DFT-r2SCAN run on Ti2TaW3 (11-20) surface in P3m1, film 9.0 angstroms in thickness finished: surface energy γ = 2.7 J m-2
PET-MAD-S 1.6 (machine-learned potential) run on LiPtF6 in R-3, neutral Li interstitial, 32-atom cell, from the pure elements finished: formation enthalpy = -5.9 eV
RPBE run on alpha-GeSe in Pnma, sheet, 3 layers finished: E_vac − E_CBM = 3.4 eV; vs observed: GeSe (Pnma): electron affinity 4.27 eV (ionisation energy less the band gap)
r²SCAN+rVV10 run on TiW (0 1 0) surface in Cmmm, film 9.0 angstroms in thickness finished: electronic density of states near the Fermi level (within about 0.2 eV) = 1.345 states/eV per atom
DFT (LDA) run on MgPb (1 1 0) surface in P4/mmm, film 10.4 angstroms in thickness finished: electronic density of states near the Fermi level (within about 0.2 eV) = 0.473 states/eV per atom
DFT-PBE run on AlB2P3 in Cmc21 finished: unit-cell edge length a = 10.32 Å, b-axis length = 5.955 Å, c lattice constant = 5.613 Å
RPBE+D3(BJ) run on Sb2Se3 in Pnma, two-dimensional structure, number of layers: 1 finished: E_vac − E_CBM = 4.4 eV; vs observed: Sb2Se3 (Pnma): electron affinity 4.15 eV
WC run on Si (0 0 1) surface, H-capped slab of thickness 9.5 Å finished: ionization potential = 5.1 eV